Simulation summary

DFT (r2SCAN) run on BiYb2Te (space group R-3m) (remark: doubtful: it relaxed to a cell whose proportions differ from the given one's by over 8%) finished: density of states within about 0.2 eV of the Fermi energy = 0.391 states/eV per atom, Fermi velocity averaged over the Fermi surface = 5.200 10⁵ m/s
hybrid DFT (HSE06) run on PtMo3NbTa3 (space group Pmmm) finished: ΔEf = -0.36 eV atom⁻¹
OFR2 run on AgRhPdZn (space group F-43m) finished: calculated bandgap energy = 0.00 eV
hybrid DFT (HSE06) run on GaYO2Se (space group P4mm) finished: effective mass of electrons = 0.24 m_0
DFT-PBEsol run on Zn2Cd3SSe4 (space group Imm2) (remark: doubtful) finished: εs = 10.8
DFT-PBEsol run on HfZr2Zn3 (space group P4/mmm) (remark: without LO-TO splitting) finished: top zone-centre optical mode = 199 cm-1
r2SCAN+D3(BJ) run on Sb2Se2Te (space group R3m) (remark: without LO-TO splitting) finished: top zone-centre optical mode = 196 cm-1
v2-sregTM run on OsHCl6 (space group C2/m), at p = 2 GPa finished: largest on-site spin moment = 1.763 μB
DFT-PBEsol run on Hg4SSe3 (space group Pmmm) (remark: without LO-TO splitting) finished: top zone-centre optical mode = 181 cm-1
DFT (r2SCAN) run on MgK2GeCl6 (space group R-3) (remark: doubtful) finished: effective mass of electrons = 0.56 m_0
rVV10 run on Co3NCl2I (space group Pm) (remark: doubtful) finished: largest on-site spin moment = 1.607 μB
DFT (LDA) run on Cu3Pt2 (space group C2/m) finished: density of states within about 0.2 eV of the Fermi energy = 0.545 states/eV per atom
DFT (r2SCAN) run on GaInSe2 (space group C2/c) finished: ΔEf = -0.60 eV atom⁻¹
MACE-MPA-0 (machine-learned potential) run on Lu2AuO2 (space group I4/mmm) (remark: doubtful: it relaxed to a cell whose proportions differ from the given one's by over 8%) finished: bulk modulus B = 69 GPa
r2SCAN+rVV10 run on ZrSn2Se4Te2 (space group P3m1), +1.5% biaxial strain in the (0001) plane finished: density of states within about 0.2 eV of the Fermi energy = 0.102 states/eV per atom
MVS run on Ca2NI (space group P63/mmc) finished: calculated bandgap energy = 2.97 eV
r2SCAN+SOC run on Sn2Pb3SeTe4 (space group I4mm) finished: ΔEf = -0.37 eV atom⁻¹
DFT (r2SCAN) run on InIrBe4 (space group F-43m) finished: ρ_calc = 8.879 g/cm³, average distance from each atom to its closest neighbor = 2.362 Å, cell length a = 6.355 Å, ⟨dNN⟩ (In site, 16-fold coordination) = 2.666 Å
LDA+U run on LiNbO3-type MgTiO3 (space group R3c), +2% biaxial strain in the (10-10) plane finished: volume per atom = 10.2 Å^3/atom [experimental value: unstrained MgTiO3 (R-3): volume 10.26 Å³/atom (diffraction)]
PBEsol0 run on AlAuTi (space group F-43m) finished: calculated smallest direct gap = 1.911 eV
AM05 run on Ca2CdO3 (space group Immm) (remark: doubtful: it includes the strain energy of another functional's geometry) finished: ΔEf = -2.29 eV atom⁻¹
rev-vdW-DF2 run on Au5Sc (space group P-62m) finished: ΔEf = -0.42 eV atom⁻¹
DFT-PBEsol run on AlGa4InSb6 (space group P3m1), uniaxial strain ∥ [11-20]: -4.5% (remark: without LO-TO splitting) finished: top zone-centre optical mode = 324 cm-1
DD-PBE0 run on TaGaO4 (space group C2/m) finished: calculated bandgap energy = 6.55 eV [experimental value: TaGaO4 (P2/c): band gap 4.61 eV (powder, diffuse reflectance)]
MS1 run on Co4Sb3AsS4 (space group P1) finished: volume per atom = 16.0 Å^3/atom
DFT (r2SCAN) run on MnBaGe (space group P4/nmm) (remark: doubtful: this method may have relaxed the cell to another structure than the given one; without LO-TO splitting) finished: top zone-centre optical mode = 206 cm-1
hybrid DFT (HSE06) run on Cu2BaO2 (space group I41/amd), at p = 3 GPa finished: calculated smallest direct gap = 2.720 eV
DFT-PBEsol run on B4PAs2Sb (space group Pmm2) finished: bulk modulus B = 136 GPa
hybrid DFT (HSE06) run on Hg2MgTe3 (space group Imm2), at p = 4 GPa finished: calculated bandgap energy = 1.24 eV
hybrid DFT (HSE06) run on Mg2CaNAs (space group P4/mmm), using the CaMg2NSb cell parameters finished: calculated smallest direct gap = 0.490 eV
HISS run on TiZn6O8 (space group Fm-3m), +1.5% [111] uniaxial strain, lateral dimensions fixed finished: calculated smallest direct gap = 4.237 eV
DFT (LDA) run on MgY2ZrN4 (space group I-42m) finished: volume per atom = 15.7 Å^3/atom